Computed values

CuOsCl6 in C2/m
functional: HSE06
calculated Eg^dir: 1.76 eV

barytocalcite barium calcium carbonate
functional: HSE06
calculated Eg^dir: 6.77 eV
calculated band gap with SOC: 6.72 eV

KCu2NbSe4 in Ama2
functional: HSE06
calculated Eg^dir: 2.24 eV
calculated band gap with SOC: 2.21 eV

FeGe2O4 in Imma
functional: HSE06
calculated Eg^dir: 2.15 eV

TlCaYCl6 in P-31c
functional: r²SCAN+rVV10
calculated Eg^dir: 4.82 eV
calculated band gap with SOC: 4.40 eV

Sn2Rh2NbTa in Pm
functional: r2SCAN
calculated Eg^dir: 1.05 eV
calculated band gap with SOC: 1.05 eV

HgKF3 in Pm-3m
functional: HSE06
calculated Eg^dir: 5.27 eV
calculated band gap with SOC: 2.16 eV
calculated minimum direct band gap with spin-orbit coupling: 5.24 eV

VUBiO6 in P-31c
functional: r²SCAN+U
calculated Eg^dir: 0.91 eV
calculated band gap with SOC: 0.71 eV

BeNaRbBr4 in P2_1/m
functional: HSE06
calculated Eg^dir: 5.56 eV
calculated band gap with SOC: 5.49 eV

K3Zn2HF6 in I4/mmm
functional: HSE06
calculated Eg^dir: 6.45 eV
calculated band gap with SOC: 5.12 eV

α-selenium dioxide
functional: GW (G0W0 from r²SCAN)
calculated Eg^dir: 6.11 eV
QP weight at the VBM: 0.76
quasiparticle weight at the conduction band minimum: 0.81
calculated band gap with SOC: 5.81 eV
calculated minimum direct band gap with spin-orbit coupling: 6.10 eV

C2H2F3KO4S in P21/c
functional: HSE06
calculated Eg^dir: 7.77 eV
calculated band gap with SOC: 7.75 eV

germanium tetrafluoride in I-43m
functional: HSE06
calculated Eg^dir: 8.26 eV
calculated band gap with SOC: 7.93 eV

K5PtAuO2 in P4/mmm
functional: HSE06
calculated Eg^dir: 0.81 eV
calculated band gap with SOC: 0.51 eV
calculated minimum direct band gap with spin-orbit coupling: 0.54 eV

InAc2SbO7 in Imma
functional: HSE06
calculated Eg^dir: 3.41 eV
calculated band gap with SOC: 3.42 eV
calculated minimum direct band gap with spin-orbit coupling: 3.42 eV

ErDyCs2Se4 in P-3m1
functional: HSE06
remark: 4f levels left out
calculated Eg^dir: 3.43 eV

Sc3CrS6 in R-3
functional: r2SCAN
calculated Eg^dir: 1.35 eV

MgPb4Se5 in R-3m
functional: HSE06
calculated Eg^dir: 0.83 eV
calculated band gap with SOC: 0.23 eV
calculated minimum direct band gap with spin-orbit coupling: 0.31 eV

Ac2H2TeS in P-3m1
functional: HSE06
calculated Eg^dir: 2.80 eV
calculated band gap with SOC: 2.55 eV
calculated minimum direct band gap with spin-orbit coupling: 2.55 eV

NpRb2F7 in C2/c
functional: HSE06
calculated Eg^dir: 3.32 eV

Pb4SeBr6 in Imm2
functional: HSE06
calculated Eg^dir: 2.75 eV
calculated band gap with SOC: 2.20 eV
calculated minimum direct band gap with spin-orbit coupling: 2.28 eV
experimental value: optical gap 1.6 eV (single crystal, 298 K, approximate value, reflectance)

Cs2TeI4Cl2 in I4/mmm
functional: HSE06
calculated Eg^dir: 2.40 eV
calculated band gap with SOC: 1.80 eV
calculated minimum direct band gap with spin-orbit coupling: 2.13 eV

Li2C2O2N8·4H2O in P-1
functional: HSE06
calculated Eg^dir: 4.68 eV
calculated band gap with SOC: 4.43 eV

Rb3NpGe2O8 in C2/m
functional: HSE06
calculated Eg^dir: 3.24 eV

PbBi2Nb2O9 in I4/mmm
functional: r2SCAN
calculated Eg^dir: 2.66 eV
calculated band gap with SOC: 1.65 eV
experimental value: PbBi2Nb2O9 (Cmc21): optical gap 2.88 eV (at an unstated temperature, by diffuse reflectance, on a powder)

ScTlK2F6 in R-3
functional: HSE06
calculated Eg^dir: 6.08 eV
calculated band gap with SOC: 5.83 eV
calculated minimum direct band gap with spin-orbit coupling: 5.83 eV

V2Ba3O7 in I4/mmm
functional: HSE06
calculated Eg^dir: 2.26 eV

Rb3OCl in Pnma
functional: HSE06
calculated Eg^dir: 2.80 eV
calculated band gap with SOC: 2.65 eV

Sn2Co2VNb in Pm
functional: HSE06
calculated Eg^dir: 1.41 eV
calculated band gap with SOC: 1.28 eV
calculated minimum direct band gap with spin-orbit coupling: 1.38 eV

Co2MnSe4 in Fd-3m
functional: HSE06
calculated Eg^dir: 1.95 eV

C15H17Cl2NO2 in P-1
functional: HSE06
calculated Eg^dir: 3.53 eV
calculated band gap with SOC: 3.51 eV

MoAg3O3F3 in R3
functional: HSE06
calculated Eg^dir: 3.64 eV
calculated band gap with SOC: 3.24 eV